Computed values

[SCAN] cesium lead bromide (CsPb2Br5) in I4/mcm, No. 140: calculated band-gap energy = 3.28 eV; vs experimental value: optical gap = 3.54 eV (tetragonal layered, powder, solid-state electronic absorption)
[hybrid DFT (HSE06)] gallium aluminum antimonide (Ga2AlSb3) in P3m1, No. 156: calculated band-gap energy = 0.89 eV
[HSE06@PBE] lanthanum oxyselenide in P-3m1, No. 164, uniaxial [0001] strain of -2%: calculated band-gap energy = 3.75 eV
[LDA (VWN)] ordered Hf0.5Ti0.5Ge in Cmmm, No. 65: calculated band-gap energy = 0.00 eV
[HSE06@PBE] Mg5ZnO6 in P31m, +3% biaxial strain in the (10-10) plane: calculated band-gap energy = 4.56 eV
[DFT (LDA)] ordered Ga0.5Al0.5N in R3m, No. 160, R3m atomic arrangement with 38% mixed pairs: calculated band-gap energy = 2.62 eV
[r²SCAN0] ordered Sc0.875Ga0.125N in C2/m, No. 12: calculated band-gap energy = 2.18 eV
[DFT (PBEsol)] In3GaN3As in P3m1, No. 156, (11-20)-plane biaxial strain: +1%: calculated band-gap energy = 0.00 eV
[DFT (PBE)] W-Ag compound W6Ag in Fmmm, No. 69, (100)-plane biaxial strain: -0.8%: calculated band-gap energy = 0.00 eV
[PBE0@PBE] hexagonal cesium magnesium chloride in P63/mmc, No. 194, ε_biax = +1% in the (0001) plane, all other strains zero: calculated band-gap energy = 7.14 eV; vs experimental value: unstrained CsMgCl3 (P63/mmc): band gap = 8.5 eV
[DFT (LDA)] PbSnSTe in C2/m, No. 12: calculated band-gap energy = 0.00 eV
[PW91] HfSeTe, sheet, +1.5% biaxial strain in its plane: calculated band-gap energy = 0.00 eV